Formula & Space group & Functional & Remark & Result & lab value \\
\hline
KSbO$_{3}$ & P$\bar{3}$1m & DFT (r2SCAN) & - & formation energy per atom -1.66 eV/atom & - \\
Mn$_{3}$KO$_{6}$ & P2/m & r²SCAN+U & the magnetic order is undecided & max. atomic moment 3.32 μB; magnetisation μ$_{0M}$ 0.09 T; E(lowest non-FM order) − E(FM) -9 meV per magnetic atom & - \\
Ga$_{2}$Cu$_{2}$La & I4/mmm & DFT (r2SCAN) & - & mass density 7.32 g cm⁻³; formation energy ΔE$_{cp}$ relative to the most competing phases 15 meV/atom; E$_{coh}$ per atom 3.96 eV/atom; density of states at the Fermi level 0.54 per eV per atom & - \\
AlPrCaO$_{4}$ & I4mm & hybrid DFT (HSE06) & 4f levels left out & calculated direct gap E$_{g}$^dir 5.06 eV & - \\
TaAlO$_{4}$ & Pnc2 & DFT (PBE) & - & net magnetization 0.00 μB per atom & - \\
PbPS$_{3}$ & P2$_{1}$/c & DFT (PBE) & - & formation energy per atom -0.44 eV/atom & - \\
hexagonal Ge2Sb2Te5 & P-3m1 & hybrid DFT (HSE06) & - & calculated direct gap E$_{g}$^dir 0.63 eV & optical gap = 0.5 eV (hexagonal) \\
Zn$_{2}$Na$_{2}$Si$_{2}$O$_{7}$ & C2 & DFT (r2SCAN) & - & formation energy per atom -2.38 eV/atom & - \\
ReAu$_{2}$Cl$_{6}$ & C2/m & r²SCAN+rVV10 & - & average volume per atom 24.4 Å^3/atom & - \\
vacancy-ordered double perovskite Rb2SnCl6 & Fm-3m & DFT (PBE) & - & formation energy per atom -1.53 eV/atom & formation enthalpy = -1529 kJ/mol, or -1.761 eV/atom (powder, 298 K, solution calorimetry) \\
C2H5OCl & P21 & r²SCAN+D4 & - & average volume per atom 11.2 Å^3/atom & - \\
Ni$_{2}$ThSi & Cmcm & DFT (r2SCAN) & - & mass density 9.43 g cm⁻³; formation energy ΔE$_{cp}$ relative to the most competing phases 28 meV/atom; E$_{coh}$ per atom 5.67 eV/atom; density of states at the Fermi level 0.77 per eV per atom & - \\